Experimentally, K2ReBr6 (Fm-3m) has a volume of 31.65 Å³/atom (diffraction). cubic K2ReBr6 [Fm-3m] was studied in DFT (PBE) (remark: not the ground state), where its cell volume per atom equals 33.5 A^3/atom.